Compound & Space group & System & measured & Functional & Remark & Result \\
\hline
monoclinic Li$_{2}$MnO$_{3}$ & - & -0.75% uniaxial strain along [100] & - & RPBE & not the ground state & net spin moment 0.50 μB per atom \\
Ta4RuAl11 & C222 & - & - & DFT-PBE & doubtful: it includes the strain energy of another functional's geometry & formation energy per atom -0.28 eV per atom \\
wurtzite BAs & - & -2% biaxial strain in the (0001) plane & unstrained BAs (F-43m): volume = 13.63 Å³/atom (diffraction) & WC & - & cell volume per atom 13.1 Å³ per atom \\
monoclinic HfNb$_{2}$N$_{3}$ (hafnium niobium nitride) & P2/m, No. 10 & - & - & DFT-r2SCAN & - & lattice constant a 5.484 Å; lattice parameter b 3.138 Å; c-axis lattice parameter 7.674 Å; mass density 10.22 g/cm3; nearest-neighbor distance averaged over all atoms 2.199 Å; conventional-cell β 90.13 deg \\
WMo2ReS8 & Pmm2, #25 & +1.5% uniaxial strain along [001], other dimensions held & - & GFN1-xTB (tight binding) & doubtful: the average over energy may be far from the value at the Fermi level itself, and can even change the other way & density of states within about 0.4 eV of the Fermi energy 0.228 states/eV per atom \\
orthorhombic intermetallic Ag$_{3}$Cu$_{2}$NiSn$_{2}$ & Pmm2, No. 25 & -0.5% biaxial strain in the (010) plane & - & DFT-PBEsol & - & cell volume per atom 15.8 Å³ per atom \\
NaLiAsPN4 & I-4 & - & - & DFT-PBEsol & - & elastic constant C$_{33}$ 129.2 GPa; elastic constant C$_{44}$ 99.79 GPa \\
hexagonal TaAs (tantalum arsenide) & P6$_{3}$/mmc, No. 194 & - & - & DFT-PBE & - & cell volume per atom 17.6 Å³ per atom \\
lautite (CuAsS) & - & +0.5% biaxial strain in the (010) plane & unstrained CuAsS (Pnma): volume = 19.35 Å³/atom (298 K, diffraction) & DFT-r2SCAN & - & cell volume per atom 19.4 Å³ per atom \\
trigonal ordered MoS$_{1.5}$Te$_{0.5}$ & P3m1, No. 156 & -3% biaxial strain in the (0001) plane & - & PBE+D3(BJ) & doubtful & directionally averaged hole effective mass (harmonic mean) 1.476 m_0 \\
trigonal ordered Mg$_{0.5}$Zn$_{0.5}$Te & P3m1, No. 156 & - & - & HSE03 & - & theoretical min. direct gap 2.042 eV \\
TiMoN2 & P-6m2 & - & - & DFT-r2SCAN & - & density of states within about 0.2 eV of the Fermi energy 0.558 states/eV per atom; mean Fermi speed 2.619 10⁵ m/s \\